Simulation summary

When Ga2NP (space group Amm2) is calculated with r2SCAN+D3(BJ), the atomic volume is 18.0 Å³/atom.

When ordered Cd$_{0.75}$Zn$_{0.25}$S (space group P$\bar{4}$3m, #215) (+0.5% (001) biaxial strain) is calculated with PBEsol, the calculated energy gap is 1.17 eV.

When W$_2$MoReS$_8$ (space group Pmm2, #25) ([100] axis strained uniaxially by +1.5%) is calculated with PBE+D3(BJ), the atomic volume is 17.4 Å³/atom.

When KScSn2O6 (space group Amm2) is calculated with PBEsol, the m$_e$* is 0.23 mₑ.

When tetragonal SrSnO$_3$ (space group I4/mcm, #140) is calculated with SevenNet-l3i5 (machine-learned potential), the atomic volume is 13.8 Å³/atom. When SrSnO3 (Pnma) is measured, the volume is 13.07 Å³/atom (diffraction).

When MgHgZn2Te4 (space group P-4m2) (-2.25% uniaxial strain along [100], other dimensions held) is calculated with PBE, the average nearest-neighbor distance is 2.708 Å, the minimum distance from Zn to its nearest neighbors is 2.664 Å and the longest Zn bond length in the first coordination shell is 2.690 Å.

We ran PBEsol on spinel MgCr$_2$O$_4$ (remark: not the ground state) and found that its ΔE$_f$ is -2.26 eV/atom. Experiment gives MgCr2O4 (Fd-3m) a formation enthalpy of -1778 kJ/mol, or -2.632 eV/atom (298 K, Kubaschewski's thermochemical tables).

When RbAsF$_6$ (space group R$\bar{3}$, #148) is calculated with r2SCAN, the atomic volume is 15.0 Å³/atom.

When ordered InAs$_{0.5}$Sb$_{0.5}$ (space group P$\bar{4}$m2, #115) is calculated with PBEsol, the atomic volume is 31.4 Å³/atom.

We ran PBEsol on CoPd (space group R$\bar{3}$m, #166) (at 6 GPa) and found that its lattice constant a is 2.615 Å, its unit cell dimension c is 12.57 Å, its mass density is 11.07 g/cm3, its average nearest-neighbor distance is 2.582 Å, its minimum distance from Pd to its nearest neighbors is 2.582 Å and its longest Pd bond length in the first coordination shell is 2.615 Å.

When sphalerite-type CdTe (+3% (111) biaxial strain) is calculated with PET-MAD-S 1.6+D3(BJ) (machine-learned potential), the atomic volume is 35.7 Å³/atom. In the lab, unstrained CdTe (F-43m) shows a volume of 34.01 Å³/atom (diffraction).

We ran PET-OMat-S (machine-learned potential) on AlHf$_2$VO$_8$ (space group I$\bar{4}$, #82) (+2.4% (001) biaxial strain) and found that its strain-induced change in total energy is 15.90 meV/atom and its average in-plane stress (tensile positive) is 9.774 GPa.

When hcp Al (+0.5% (0001) biaxial strain) is calculated with EAM (force field) (remark: without LO-TO splitting), the highest phonon wavenumber at q = 0 (without LO–TO splitting) is 297 cm⁻¹.

When rhombohedral GeSe is calculated with r2SCAN, the stiffness matrix element C33 is 24.04 GPa, the stiffness matrix element C44 is 28.82 GPa, the polycrystalline Poisson's ratio ν (Hill average) is 0.225, the longitudinal sound speed in the polycrystalline material is 3.402 km s⁻¹, the transverse sound velocity v$_t$ of the polycrystalline aggregate is 2.027 km s⁻¹ and the Θ$_D$ (elastic) is 232.5 K.

We ran PBE on MgZn5S6 (space group Cm) (+1% uniaxial strain along [001]) and found that its longest S bond length in the first coordination shell is 2.454 Å and its average transverse strain is -0.324 %.

When tausonite (SrTiO$_3$) is calculated with RPBE (remark: doubtful), the hole effective mass (harmonic mean over directions) is 1.147 mₑ.